First-principles data

Formula, Symmetry, Case, Functional, Calculated band gap [eV], experiment
h-BN, P63/mmc, "+1.6% uniaxial strain along [11-20], other dimensions held", PBEsol, 3.4, "unstrained BN (hexagonal (h-BN), P63/mmc): band gap = 5.8 eV (reflection)"
HfSnS2Se2, P3m1, "biaxial ε_∥ = +3%, (0001) plane", HSE06@PBE, 1.3, -
GaAl2Sb3, P3m1, -, GW (G0W0 from LDA), 1.0, -
tetragonal perovskite PTO, -, "biaxial ε_∥ = -3.6%, (110) plane", PBE, 1.8, -
ordered Ga0.5Al0.5N, P3m1, -, PBEsol0, 4.8, -
W2MoO9, Cmmm, "biaxial ε_∥ = +1.5%, (001) plane", HSE06@PBE, 1.8, -
Co2PdNiGe4, Pm, uniaxial [010] strain of +2%, PBEsol, 0.0, -
ordered W0.5Mo0.5S2, P-6m2, "biaxial ε_∥ = -2%, (0001) plane", optB88-vdW, 0.9, "unstrained W0.5Mo0.5S2 (alloy, P63/mmc): band gap = 1.4 eV (photoluminescence at ambient conditions)"